First-principles data

Crystal	Space group	Case	Functional	Volume per atom [Å³ per atom]	experimental value
PaMn3Ni2	Amm2	-	r2SCAN	15.2	-
iridium molybdenum oxide Ir$_2$MoO$_7$	P$\bar{1}$	-	r²SCAN+rVV10	10.8	-
lanthanum chromium sulfide LaCrS$_3$	Pnma	-	r2SCAN	19.8	-
V-Mn-In compound VMnIn$_2$	P4mm	-	r2SCAN	18.8	-
yttrium silver copper oxide Y$_2$AgCuO$_4$	P$\bar{6}$m2	-	r²SCAN+rVV10	15.8	-
B$_{14}$O$_3$Y$_{10}$	P$\bar{3}$m1	-	r2SCAN	12.5	-
Ca2CuIn	Amm2	-	r2SCAN	26.4	-
Ga$_2$O$_4$SeTi	Pnc2	-	r²SCAN+U+rVV10	13.9	-
Cd$_4$Hg$_3$I$_2$Te$_6$	Cm	-	r2SCAN	36.7	-
BeSn2N2	P21	-	r²SCAN+rVV10	14.9	-
strontium aluminum sulfide Sr$_2$AlS$_3$	P2$_1$	-	r2SCAN	26.4	-
HgZnF4	Cmc21	-	r2SCAN	12.8	-
Ni6Pd9In	P4/mmm	-	r2SCAN	13.7	-
triclinic Ag5SbPON	P1	-	r²SCAN+rVV10	17.0	-
barium aluminum selenide Ba$_2$Al$_2$Se$_5$	I$\bar{4}$2m	-	r2SCAN	30.7	-
magnesium manganese tantalum selenide MgMnTa$_2$Se$_6$	P3	-	r²SCAN+rVV10	21.8	-
Mg-Mn-Pd compound MgMn$_2$Pd$_3$	P4/mmm	-	r2SCAN	15.1	-
cobalt hafnium germanide Co$_2$HfGe	Fm$\bar{3}$m	-	r2SCAN	13.5	-
calcium cobalt oxide Ca$_2$CoO$_4$	Pnma	-	r2SCAN	13.9	-
cobalt telluride Co$_2$Te$_3$	R$\bar{3}$	-	r²SCAN+rVV10	20.7	-
ScInN	P42/m	-	r2SCAN	17.9	-
tungsten molybdenum nitride WMoN$_4$	P6$_3$/mmc	-	r2SCAN	9.5	-
Sn2SiS4	P-1	no spin	r²SCAN+rVV10	24.7	-
Nb-Fe-Pd compound Nb$_5$Fe$_4$Pd	C2/m	-	r2SCAN	15.1	-
copper ruthenium oxide Cu$_2$RuO$_4$	Imma	-	r2SCAN	10.8	-
Fe$_3$Li$_4$Na$_9$O$_{27}$Ti$_5$Zr$_3$	P1	-	r2SCAN	11.2	-
rubidium cerium mercury oxide RbCe$_3$HgO$_7$	C2/m	-	r2SCAN	17.4	-
BN$_2$P	Pmn2$_1$	-	r2SCAN	9.2	-
niobium nitride NbN$_2$	Cmce	-	r2SCAN	9.0	-
B$_2$Be$_2$FKO$_6$Sr	P6$_3$/m	-	r2SCAN	11.4	volume = 11.38 Å³/atom (293 K, diffraction)
lanthanum zinc phosphide La$_2$Zn$_3$P$_4$	P6$_3$/mmc	-	r²SCAN+rVV10	21.8	-
Ga$_2$SiTe$_5$	I$\bar{4}$2d	-	r²SCAN+rVV10	31.4	-